Compound & Symmetry & Functional & Isotropic Eliashberg T_c [K] & experimental value \\
\hline
Ir₂GeSi & Pmc2₁, No. 26 & isotropic Eliashberg theory in r²SCAN & 7.4 & - \\
Ti₂SiC & P6₃/mmc, No. 194 & isotropic Eliashberg theory in PBEsol & 0.0 & - \\
LuRu₂Si₂ & I4/mmm, No. 139 & isotropic Eliashberg theory in r²SCAN & 0.0 & - \\
RuSn₂ & Fm3̄m, No. 225 & isotropic Eliashberg theory in PBEsol & 8.0 & - \\
Hf2S & P63/mmc & isotropic Eliashberg theory in PBEsol & 0.0 & - \\
LaAg₂Si₂ & I4/mmm, No. 139 & isotropic Eliashberg theory in r²SCAN & 0.0 & - \\
CaSb₂ & P2₁/m, No. 11 & isotropic Eliashberg theory in PBEsol & 0.7 & superconducting temperature = 1.52 K (by heat capacity, on a single crystal) \\
Pd₃AuH & Pm3̄m, No. 221 & isotropic Eliashberg theory in PBEsol & 0.0 & - \\
ScGeH & Cmcm, No. 63 & isotropic Eliashberg theory in PBEsol & 0.3 & - \\
NaSrPt₂H₆ & P4/mmm, No. 123 & isotropic Eliashberg theory in PBEsol & 0.9 & - \\
RhPtPbSb & P3m1, No. 156 & isotropic Eliashberg theory in PBEsol & 1.2 & - \\
MgAgSb & F4̄3m, No. 216 & isotropic Eliashberg theory in PBEsol & 0.0 & - \\
Au2HfIn & Fm-3m & isotropic Eliashberg theory in PBEsol & 0.3 & - \\
CuAu-type ZrHg & - & isotropic Eliashberg theory in PBEsol & 0.7 & - \\
CaNbO₃ & Pnma, No. 62 & isotropic Eliashberg theory in PBEsol & 0.1 & - \\
Hf₂BBi & P6₃/mmc, No. 194 & isotropic Eliashberg theory in PBEsol & 0.3 & - \\
AuGa2 & Fm-3m & isotropic Eliashberg theory in PBEsol & 0.8 & superconducting temperature = 1.81 K (fluorite, polycrystal, transition midpoint, nominal composition, probably slightly Ga-rich, minor second phase, ac magnetic susceptibility) \\
RbIr₂Sb₂ & I4/mmm, No. 139 & isotropic Eliashberg theory in PBEsol & 0.2 & - \\
CaPtGa₂ & Cmcm, No. 63 & isotropic Eliashberg theory in PBEsol & 0.5 & - \\
La₄Ac & R3̄m, No. 166 & isotropic Eliashberg theory in PBEsol & 12.5 & - \\
Pb₂InSnTe₄ & R3̄m, No. 166 & isotropic Eliashberg theory in PBEsol & 2.9 & - \\
ScBeSi & P-6m2 & isotropic Eliashberg theory in PBEsol & 0.0 & - \\
Li2PdGe & F-43m & isotropic Eliashberg theory in r²SCAN & 1.1 & - \\
L21 ScAu₂In & - & isotropic Eliashberg theory in PBEsol & 1.2 & ScAu2In (CsCl type, Pm-3m): superconducting temperature = 3.02 K \\
CoCuSi₄ & R3̄m, No. 166 & isotropic Eliashberg theory in PBEsol & 0.4 & - \\
Ac2PI & R-3m & isotropic Eliashberg theory in PBEsol & 0.0 & - \\
ZrTi2O & Cmmm & isotropic Eliashberg theory in PBEsol & 0.1 & - \\
RhTe₂ & Pa3̄, No. 205 & isotropic Eliashberg theory in PBEsol & 3.0 & superconducting temperature = 1.51 K (pyrite type, low-temperature modification) \\
Sr₂Hg & I4/mmm, No. 139 & isotropic Eliashberg theory in PBEsol & 0.0 & - \\
Sn₂AsI₂ & P3̄m1, No. 164 & isotropic Eliashberg theory in PBEsol & 3.5 & - \\
LiNb₂Se₄ & P3̄m1, No. 164 & isotropic Eliashberg theory in r²SCAN & 8.5 & - \\
Ac₄Bi₃Po & I4/mmm, No. 139 & isotropic Eliashberg theory in PBEsol & 0.0 & - \\